First-principles data

PbCd2S2Se (space group Cmc21) by PBEsol -> volume per atom 28.4 A^3/atom
cubic HfO2 by HSE06 -> volume per atom 10.8 A^3/atom; vs lab value: volume 11.15 Å³/atom (diffraction)
monoclinic vanadium phosphide VP4 (space group C2/c) by PET-OMat-S (machine-learned potential) -> volume per atom 15.8 A^3/atom
trigonal hafnium tantalum niobium carbide HfTa3Nb2C6 (space group P3m1) by AM05 -> volume per atom 11.1 A^3/atom